Simulation summary

| Formula | Symmetry | System | Method | Remark | Result | measured |
|---|---|---|---|---|---|---|
| YScO3 | Pm-3m | - | HSEsol | - | theoretical bandgap energy 3.68 eV | YScO3 (phase not stated): band gap = 5.8 eV (film, co-sputtered on Ge) |
| hexagonal PbTe | P63/mmc | ε_biax = -4.5% in the (0001) plane | DFT-PBE | - | cell length a 4.364 Å; lattice parameter c 8.282 Å; density ρ 8.140 g/cm³; average nearest-neighbor distance 3.261 Å; d_min(Pb–first shell) 3.261 Å; maximum first-shell Pb–neighbour separation r_max 3.261 Å | unstrained PbTe (halite type, Fm-3m): density = 8.27 g/cm³ (X-ray density) |
| Al | Fm-3m | - | AM05 | - | K0 87 GPa | bulk modulus = 70 GPa (approximate) |
| Cu2InAlO4 | P-3m1 | - | PBE+U+D3(BJ) | - | G_Hill 41.46 GPa; Hill-averaged Young's modulus 113.1 GPa; C11 193.6 GPa; C12 81.27 GPa; C13 87.99 GPa | - |
| trigonal ordered Cd0.5Zn0.5S | P3m1 | - | DFT-PBEsol | - | average volume per atom 21.8 Å³/atom | - |
| Sc2O3 | R-3c | at 4 GPa | DFT-PBEsol | - | lowest Γ-point phonon frequency excluding acoustic modes (imaginary reported as negative) 212.4 cm⁻¹; average electronic part of the relative permittivity 4.830; mean long-wavelength refractive index 2.198; linear birefringence (e-ray index minus o-ray index) -0.088 | Sc2O3 (Ia-3) at ambient pressure: electronic permittivity = 3.96 (square of refractive index); Sc2O3 (phase not stated) at ambient pressure: refractive index = 1.994 (at 589 nm, only one index listed) |
| tetragonal Fe2Co2PtNi | P4mm | ε_biax = -2.4% in the (001) plane | EAM (force field) | - | average volume per atom 11.4 Å³/atom | - |
| cubic CuIn | Pm-3m | - | DFT (LDA) | doubtful | average band velocity magnitude at EF 11.52 10⁵ m/s | - |
| monoclinic CuMnAs2O7 | C2 | - | DFT-r2SCAN | - | net magnetization 0.00 Bohr magnetons per atom | - |
| cubic V6CuNi | Pm-3 | - | DFT (LDA) | - | enthalpy of formation -0.07 eV per atom | - |
| MnP-type CrP | Pnma | (001) in-plane biaxial strain of +1.5%, no out-of-plane cell relaxation | DFT-PBE | - | theoretical bandgap energy 0.00 eV | - |
| rhombohedral Ba2NdSbO6 | R-3 | ε_[0001] = -1.2%, uniaxial | DFT-PBEsol | - | average volume per atom 15.5 Å³/atom | unstrained Ba2NdSbO6 (Fm-3m): volume = 15.59 Å³/atom (diffraction) |